First-principles data

crystal, space group, case, lab value, theory, calculated VBM–CBM gap [eV]
Ba2CaNbO6, C2/m, -, -, r2SCAN-L, 0.00
Ca2ZrTiO6, C2/m, -, -, r2SCAN0, 5.49
IO2F, Cc, ε_biax = +3% in the (010) plane, -, GW (G₀W₀@r2SCAN), 4.00
In3GaP2As2, Amm2, applied [100]–[010] shear of +1.12%, -, DFT-HSE06, 0.77
ScHfP2, R-3m, -, -, WC, 0.00
PdNiSn4, R-3m, -, -, DFT-HSE06, 0.00
Rb2ZrBr6, Fm-3m, lattice fixed to that of Rb2ZrCl6, -, DFT-HSE06, 3.74
BaSnF4, Amm2, -, -, DFT-r2SCAN, 3.51
CsKPbF6, P3m1, -, -, DFT-HSE06, 5.65
ordered ZnSe0.25Te0.75, P4/mmm, -, -, DFT-HSE06, 0.00
ZrTaNbRu3, P4mm, -, -, r2SCAN+rVV10, 0.00
Al3As2Sb, Imm2, ε_biax = +3% in the (010) plane, -, DFT-HSE06, 1.72
TaP, R3m, -, "TaP (I41md): band gap = 0 eV (metallic, no gap)", DFT-HSE06, 0.00
Ba3MoO6, R-3, -, -, PBEsol+U, 2.64
HgGeSb2, R-3m, lattice fixed to that of InGeSb2, -, DFT-HSE06, 0.00
HfPdAgAl, F-43m, on the lattice of HfPdAgIn, -, DFT-HSE06, 0.00
CaMgZn2Al2, P-3m1, -, -, DFT-HSE06, 0.00
AuInS2, R-3m, "uniaxially strained by +2% along [0001], zero transverse strain", -, DFT-HSE06, 1.61
AgIn2SbTe2, I-4m2, -, -, DFT-HSE06, 0.48
K2SrMgP2, P-4m2, lattice fixed to that of K2CaMgP2, -, GW (G₀W₀@HSE06), 2.44
HfNi5, Cmmm, ε_biax = +3% in the (100) plane, -, HISS, 0.00
CsBr3, P-1, -, -, B1WC, 2.72
Hf3RuN4, Cmmm, -, -, r2SCAN+rVV10, 0.00
Heusler Co2MnSb, -, -, -, DFT-HSE06, 0.00